First-principles data

[r2SCAN] trigonal Sn₃Ag₂Au₃Pd₄ [P-3m1, No. 164]: volume = 18 Å3/atom
[PBEsol] monoclinic SbGa₂PAs₂ [Cm, No. 8]: volume = 24 Å3/atom
[LDA] trigonal TiO₂ [P3₂21, No. 154]: volume = 19 Å3/atom; vs measured: TiO2 (P42/mnm): volume 10.39 Å³/atom (diffraction)
[PBEsol] cubic PdPtV₆ [Pm-3, No. 200], (001)-plane biaxial strain: -1.5%: volume = 13 Å3/atom
[LDA] tetragonal VSrO₂Se [P4/mmm, No. 123]: volume = 15 Å3/atom
[PBE] Dy4CoCd [F-43m]: volume = 25 Å3/atom
[PBE+D4] Cd2SSe [P3m1], +1.5% biaxial strain in the (0001) plane: volume = 27 Å3/atom
[PET-OMat-S (machine-learned potential)] HfSiSe [P4/nmm], +2% biaxial strain in the (001) plane: volume = 19 Å3/atom; vs measured: unstrained HfSiSe (P4/nmm): volume 18.27 Å³/atom (diffraction)
[PBE] cubic Ag [Im-3m, No. 229] (remark: doubtful): volume = 18 Å3/atom; vs measured: Ag (Fm-3m): volume 17.06 Å³/atom (diffraction)
[LDA] AlB7As8 [Imm2]: volume = 18 Å3/atom
[PET-OMat-S (machine-learned potential)] orthorhombic WTiAs₂ [Imm2, No. 44], (010)-plane biaxial strain: -1%: volume = 16 Å3/atom
[LDA] hexagonal SnGe [P6₃mc, No. 186]: volume = 27 Å3/atom
[SCAN] rock-salt MgS: volume = 17 Å3/atom; vs measured: volume 17.61 Å³/atom (diffraction)
[PET-OMat-S (machine-learned potential)] WTiO4 [Cmmm], -1% biaxial strain in the (010) plane (remark: doubtful: it relaxed to a cell whose proportions differ from the given one's by over 8%): volume = 11 Å3/atom
[SevenNet-l3i5+D3(BJ) (machine-learned potential)] Al4TeSe2S [P3m1]: volume = 26 Å3/atom
[PET-MAD-S 1.6+D3(BJ) (machine-learned potential)] SnSSe [P3m1], -1.2% uniaxial strain along [1-100]: volume = 24 Å3/atom